Simulation summary

Within DFT (PBEsol), Lu₂NAs in R-3m, rhombohedral is found to have a mean atomic volume of 17.1 Å3/atom.

Within DFT (PBEsol), PtAuAl in Cmme, orthorhombic (2:2 superlattice) is found to have a mean atomic volume of 15.3 Å3/atom.

Within DFT (PBEsol), LiCuSiS₃ in P1, triclinic (1:1 superlattice) (remark: doubtful) is found to have a harmonic mean of the directional hole effective masses of 0.692 m0.

Within LAK, LaTeO in Cmce, orthorhombic (remark: doubtful: it includes the strain energy of another functional's geometry) is found to have a ΔE_f of -2.60 eV atom⁻¹.

Within TM, Mn2Fe4SiGe in P4/mmm (1 + 1 superlattice) is found to have a magnetic moment per atom of 1.45 μ_B/atom.

Within HISS, La2VWN4 in P4/mmm (1 + 1 superlattice) is found to have a mean atomic volume of 13.7 Å3/atom.

Within PET-OMat-S (machine-learned potential), V₃Mo₃RhGa in R-3, rhombohedral (2:2 superlattice) is found to have a mean atomic volume of 14.5 Å3/atom.

Cu₅Sn in R32, rhombohedral was studied in HSE06 hybrid DFT, where its calculated E_gap equals 0.00 eV. Experiment gives Cu5Sn (phase not stated) a band gap of 0 eV (metallic, no gap).

Within DFT-LDA, BaSrCu₂Si₄ in Amm2, orthorhombic (1:1 superlattice) (remark: doubtful: it includes the strain energy of another functional's geometry) is found to have a ΔE_f of -0.37 eV atom⁻¹.

In4AlBP2Bi4 in C222 (1 + 1 superlattice) was studied in DFT (PBEsol), where its mean atomic volume equals 29.2 Å3/atom.

Within EAM (force field), Mo₂Ni₃Pt₃ in R-3m, rhombohedral (1:1 superlattice) is found to have a mean atomic volume of 13.6 Å3/atom.

BSi₂As in I-42d, tetragonal was studied in DFT-LDA, where its calculated E_gap equals 0.00 eV.

MgSnSe2 in P4/nmm (4 + 4 superlattice) was studied in DFT (PBEsol), where its mean atomic volume equals 23.6 Å3/atom.

Within DFT (PBEsol), Cu2InAlS2Te2 in P1 is found to have an electron band mass of 0.11 m0.

BaZn2Bi2 in I4/mmm was studied in r2SCAN meta-GGA, where its ΔE_f equals -0.45 eV atom⁻¹.

Within PET-MAD-S 1.6 (machine-learned potential), V₄Pt in R-3m, rhombohedral is found to have a bulk modulus B of 191 GPa.

BaSi₂ in P6/mmm, hexagonal was studied in PET-OMAD-S (machine-learned potential), where its bulk modulus B equals 50 GPa. In the lab, BaSi2 (Pnma) shows a bulk modulus of 27.9 GPa.

Within DFT (PBEsol), Ni₃Au in C2/m, monoclinic is found to have a mean atomic volume of 12.2 Å3/atom.

Co₂ZnSi in P4/mmm, tetragonal was studied in WC, where its electronic DOS in a window of about ±0.4 eV centered on the Fermi energy equals 0.509 states/eV per atom.

Within DFT (PBEsol), Ga₂TeSSe in Cc, monoclinic is found to have a ΔE_f of -0.49 eV atom⁻¹.

NaRhSe₂ in R-3m, rhombohedral was studied in HSE06 hybrid DFT, where its calculated E_gap equals 1.65 eV.

Within r2SCAN meta-GGA, ReMoB₂ in P2/c, monoclinic (2:2 superlattice) is found to have an electronic DOS in a window of about ±0.4 eV centered on the Fermi energy of 0.482 states/eV per atom.

ordered Sr₀.₅Ca₀.₅O in R-3m, rhombohedral (2:2 superlattice) was studied in HSE06 hybrid DFT, where its harmonic mean of the directional hole effective masses equals 0.987 m0.

Within HSEsol, zircon-type DyAsO₄ is found to have a maximum spin magnetic moment on a single atom of 4.942 Bohr magnetons.

Ni₂GaSiGe₂ in P1, triclinic was studied in DFT-LDA, where its calculated E_gap equals 0.00 eV.

Fe₂Pd₄CuAg in P4/mmm, tetragonal (1:1 superlattice) was studied in MACE-MPA-0 (machine-learned potential), where its ΔE_f equals -0.09 eV atom⁻¹.

Within DFT (PBEsol), TiNbW₂C₃ in P2/m, monoclinic (2:2 superlattice) is found to have a mean atomic volume of 11.4 Å3/atom.

Within r2SCAN meta-GGA, RhCu₃ in I4/mmm, tetragonal (remark: doubtful: it includes the strain energy of another functional's geometry) is found to have a ΔE_f of 0.04 eV atom⁻¹.

IrCo₄ in I4/m, tetragonal was studied in r2SCAN meta-GGA (remark: doubtful: it includes the strain energy of another functional's geometry), where its ΔE_f equals 0.04 eV atom⁻¹.

FeReAu₂Ga₄ in Pmm2, orthorhombic (1:1 superlattice) was studied in HSE06 hybrid DFT (remark: doubtful: it includes the strain energy of another functional's geometry), where its ΔE_f equals 0.00 eV atom⁻¹.

K₂ZrTiO₆ in Cm, monoclinic (1:1 superlattice) was studied in r2SCAN meta-GGA, where its ΔE_f equals -2.62 eV atom⁻¹.

EuLiTeH in P4/nmm was studied in mBEEF (remark: doubtful: it includes the strain energy of another functional's geometry), where its ΔE_f equals -1.12 eV atom⁻¹.